Simulation summary

[HSE] CsSnON (Pbca): calculated electronic band gap = 2.31 eV
[HSE] lanthanum zirconium nitride (La2Zr3N6) (C2/m): calculated electronic band gap = 1.45 eV
[HSE] HgAsP (R3m): calculated electronic band gap = 0.87 eV
[HSE] Li2CuSb (F-43m): calculated electronic band gap = 0.94 eV
[r²SCAN] Cs2K2Se (R-3m): calculated electronic band gap = 0.00 eV
[G0W0 with spin-orbit coupling] InAs (P42/mnm): calculated electronic band gap = 0.37 eV [measured: InAs (F-43m): band gap 0.36 eV]
[HSE] AgInGaAsS2 (Imm2): calculated electronic band gap = 0.88 eV
[HSE] CdAs2 (P21/c): calculated electronic band gap = 0.64 eV [measured: CdAs2 (tetragonal, I4122): band gap 1.0 eV]
[G0W0 with spin-orbit coupling] ZrSi2O6 (C2/c): calculated electronic band gap = 8.28 eV
[HSE] ScInSb2B3N3Te6 (P3): calculated electronic band gap = 0.37 eV
[DD-r²SCANH with spin-orbit coupling] copper zinc gallium sulfide (CuZn2GaS4) (I-4): calculated electronic band gap = 2.86 eV
[HSE] LiVS2 (P63/mmc): calculated electronic band gap = 1.46 eV
[HSE] zincblende beryllium polonide (F-43m): calculated electronic band gap = 2.24 eV
[HSE] spinel MgRh2O4: calculated electronic band gap = 3.10 eV
[HSE] thallic chloride (Fddd): calculated electronic band gap = 3.38 eV
[r²SCAN] Be5O5H (Cm): calculated electronic band gap = 6.90 eV
[r²SCAN] elemental phosphorus (I213): calculated electronic band gap = 1.36 eV [measured: P (black phosphorus, Cmce): band gap 0.3 eV (bulk)]
[r²SCAN] thallous arsenate (P63): calculated electronic band gap = 2.87 eV
[HSE] half-Heusler TaPtGa: calculated electronic band gap = 1.65 eV
[HSE] Y3SbTe6 (C2/m): calculated electronic band gap = 1.54 eV
[r²SCAN] lithium yttrium nitride (Li2Y6N7) (R-3): calculated electronic band gap = 0.00 eV
[HSE] apatite pentacalcium fluoride triphosphate: calculated electronic band gap = 7.48 eV
[r²SCAN] ScHf4Ir3Pt2Sn2Bi2Te (Imm2): calculated electronic band gap = 0.28 eV
[HSE] zero-dimensional perovskite Cs4SnBr6: calculated electronic band gap = 4.12 eV
[HSE] Au4SiSe4 (I-42m): calculated electronic band gap = 1.00 eV
[r²SCAN] lithium magnesium hafnium nitride (Li5MgHf18N24) (Cm): calculated electronic band gap = 0.00 eV
[r²SCAN] LuSc5Au6Sb8 (I-4): calculated electronic band gap = 0.64 eV
[HSE] Ge2ON2 (P-62m): calculated electronic band gap = 4.29 eV
[HSEsol] YZr2Pt2AuSb4 (Cc): calculated electronic band gap = 0.89 eV
[r²SCAN] Ag2Ge2Sb2Se5S (P21): calculated electronic band gap = 1.02 eV
[HSE] manganese aluminum silicide (Mn3Al2Si4) (I4/mmm): calculated electronic band gap = 0.00 eV
[HSE] potassium sodium tin oxide (K3NaSn4O6) (R3): calculated electronic band gap = 1.61 eV